Hf5Al2C3 [R-3m]
functional: PET-OMAD-S (machine-learned potential)
C44: 96.57 GPa
Voigt-Reuss-Hill Poisson ratio ν_VRH: 0.217
polycrystalline longitudinal sound velocity: 5.042 km s⁻¹
transverse wave speed cT in a polycrystalline solid: 3.030 km s⁻¹
Debye temperature ΘD from the average sound velocity: 399.9 K

cubic PbInO3 [#221]
functional: rSCAN
remark: doubtful
density of states N(E) averaged over approximately EF ± 0.4 eV: 0.704 states/eV per atom

trigonal ordered CdS0.5Se0.5 [#156], +0.75% uniaxial strain along [0001]
functional: Stillinger-Weber (force field)
V/N: 26.3 Å³/atom

GaAs (gallium arsenide)
functional: PET-OMAD-S (machine-learned potential)
V/N: 22.7 Å³/atom
measured: volume 22.59 Å³/atom (diffraction)

rhombohedral Fe3Au3O8 [#155]
functional: AM05
remark: doubtful: it includes the strain energy of another functional's geometry
enthalpy of formation: -0.45 eV/atom

monoclinic SnSSe [#12]
functional: DFT (LDA)
remark: doubtful: it includes the strain energy of another functional's geometry
enthalpy of formation: -0.41 eV/atom

monoclinic LuScTi2O7 [#15]
functional: DFT-PBE
hole effective mass (harmonic mean over directions): 1.391 mₑ

rhombohedral CaRu2ZrO6 [#155]
functional: DFT-r2SCAN
net spin moment: 0.20 μ_B/atom